Calculated properties

crystal, symmetry, system, functional, remark, volume per atom [Å3/atom], experimental value
EuAgSF, P4/nmm, -, SevenNet-l3i5 (machine-learned potential), -, 19, -
In3Ga2P3As2, Imm2, +1% biaxial strain in the (001) plane, MACE-MPA-0+D3(BJ) (machine-learned potential), -, 25, -
tetragonal GaRh2Co4Mo, P4/mmm, -, SevenNet-l3i5 (machine-learned potential), -, 13, -
orthorhombic Au2KPSe4, I222, -, BEEF-vdW, -, 30, -
trigonal Al2Fe7, P-3m1, at 3 GPa, r²SCAN, -, 12, -
monoclinic WTa3As4, C2, -, PBEsol, -, 17, -
tetragonal Pt2Mo5Nb, P-4m2, -, PET-OMat-S (machine-learned potential), -, 16, -
Mg2Pb2SnS5, R3m, +2.4% uniaxial strain along [0001], r2SCAN+rVV10+SOC, -, 22, -
tetragonal ZnCuAgSiSe4, I-4, -, r²SCAN, -, 23, -
monoclinic YNa2SbO4, P2/m, -, vdW-DF2, -, 15, -
tetragonal InRu2Nb, I4/mmm, -, PET-OMAD-S (machine-learned potential), -, 16, -
rhombohedral ordered Mg0.5Cd0.25Zn0.25S, R3m, -, HSE06, -, 23, -
triclinic ordered TaSb1.5As0.5, P1, -, PET-MAD-S 1.6 (machine-learned potential), -, 21, -
monoclinic ordered Zr2PSe1.5S0.5, Pm, -2.25% [100] uniaxial strain, HSE06+D3(BJ), -, 20, -
tetragonal ZnAg2Au, I-4m2, -, PBEsol, -, 16, -
tetragonal ZnPt2ScLa, I-4m2, "(001) biaxial strain, ε = -3%", PET-OMAD-S (machine-learned potential), -, 20, -
HfGe5N8, F-43m, -, SevenNet-0 (machine-learned potential), -, 11, -
Cd8S6TeSe, Pm, -, r²SCAN, -, 27, -
Ga4PNSb2, Pmm2, -, HSE06, -, 22, -
NbIr4, I4/m, -, LDA, -, 14, -
Pd9InSb2, P-3m1, -, MS-B86bl, -, 16, -
SrYAl2Ga2, Imm2, -, HSE06, -, 21, -
orthorhombic Pt3RhIr2Ti2, Fmmm, -, PBEsol, -, 14, -
CaNb2O6, C2/m, -, r²SCAN, -, 14, CaNb2O6 (Pbcn): volume 12.41 Å³/atom (diffraction)
orthorhombic ordered Sn0.4Si0.1Ge0.5, Imm2, "(010) biaxial strain, ε = -2%", r²SCAN, -, 26, -
BaCuYSe3, P21/m, -, r²SCAN, -, 27, -
tetragonal Fe2CrSi, I4/mmm, -, r²SCAN, doubtful, 11, -
tetragonal Sn4Fe, I4/mmm, -, PBEsol, -, 22, -
wurtzite CdSe, -, -, PBEsol, -, 28, volume 28.05 Å³/atom (diffraction)
trigonal WNbGeC3, P3m1, -, BEEF-vdW, -, 13, -
cubic Rh7W, Fm-3m, -, PBEsol, -, 14, -
karelianite (V2O3), -, "(10-10) biaxial strain, ε = -2.4%", PET-OMat-S (machine-learned potential), -, 10, unstrained V2O3 (R-3c): volume 9.91 Å³/atom (diffraction)